First-principles data

1. Ga7AlN5As3 (P3m1, No. 156), tin-for-gallium substitution (Sn_Ga) (next to 1 N), 1 in every 14 substituted: PBEsol density of states within about 0.4 eV of the Fermi level 0.091 states/eV per atom
2. MoGeSi (P4/nmm, No. 129), (1 0 0) face, 8.5 Å thick layer: r2SCAN surface energy 2.1 J/m²
3. Tl4Br3At (Cmmm, No. 65), lead-for-thallium substitution (Pb_Tl) (next to 2 At and 4 Br), 1 in every 16 substituted: r2SCAN+rVV10 calculated widest gap near the Fermi level 1.992 eV, calculated gap between filled and empty levels 0.000 eV
4. CaTaNO2 (I4/mcm, No. 140): WC calculated smallest direct gap 1.199 eV [experimental value: CaTaNO2 (orthorhombic perovskite, Pnma): band gap 2.4 eV (powder, diffuse reflectance)]
5. SrCaGa4 (F-43m, No. 216), neutral strontium antisite on the calcium site (Sr_Ca), relative to the pure elements, supercell of 48 atoms: PBEsol formation energy 0.1 eV
6. SrYGa4 (I-4m2, No. 119), lanthanum-for-strontium substitution (La_Sr), 1 in every 5 substituted: PBEsol density of states within about 0.4 eV of the Fermi level 0.560 states/eV per atom
7. SrMg2CrN4 (Pmn21), O substituting for N (site 1 of 3), 1 in 16: r2SCAN substitution energy -2.8 eV
8. WSnO4 (P213), Al substituting for Sn, 1 in 4: r2SCAN lattice constant a 7.321 Å, mean distance from the doped site to its 3 nearest neighbours 1.811 Å, change in volume per atom -1.109 %
9. In3GaTe2Se2 (Cm, No. 8): r2SCAN+D4 calculated band gap 0.3 eV
10. PuRu2Si2 (I4/mmm, No. 139), indium-for-silicon substitution (In_Si), 1 in every 10 substituted: HSE06 density of states within about 0.4 eV of the Fermi level 0.402 states/eV per atom, spin polarisation near the Fermi level 0.41 %, net spin moment of the cell 26.04 μB, largest spin moment on one atom 4.829 μB
11. Ni2In3 (P-3m1, No. 164), copper-for-indium substitution (Cu_In) (11-fold site), 1 in every 18 substituted: PBEsol (remark: doubtful) substitution energy 0.7 eV
12. NaSr4B3N6 (Im-3m, No. 229): HSE06 calculated widest gap near the Fermi level 3.108 eV, calculated gap between filled and empty levels 3.108 eV